When a Se-for-As substitution (next to 3 B and 1 Ga) in InGaBAs₃ [P3m1, no. 156] (1 in 12) is calculated with PBE, the substitution energy is -0.43 eV.
When GaAlNAs (112̄0) [P3m1, no. 156] (7.0 Å film) is calculated with PBEsol, the surface energy is 0.12 J/m².
When a nanosheet of SnPtSe₄ [P2/c, no. 13] (2 layers) is calculated with HSE06, the electron affinity is 4.65 eV.
When Ca8Bi3SbO2 [Amm2] is calculated with r2SCAN, the mean electron mass is 0.24 electron masses.
We ran WC on black orthorhombic CsPbI₃ (010) (9.8 Å film) and found that its ionization potential is 5.58 eV. Measurements on CsPbI3 (orthorhombic perovskite, Pnma) find an ionisation energy of 6.25 eV (film, UPS with fitted band onset).
We ran PBEsol on TiSi (010) [Cmmm, no. 65] (12.4 Å film) and found that its mean distance to the nearest neighbour is 2.618 Å, its distance between the film's outermost nuclei is 10.44 Å and its shortest distance between two atoms is 2.617 Å.
When TiNbRu4Al2 [R-3m] is calculated with PET-OMat-S (machine-learned potential), the bulk modulus is 213 GPa.
We ran PBEsol on the (11-20) surface of InGa2Al2Sb5 [R3m] (4.4 Å film) and found that its surface energy is 0.46 J/m².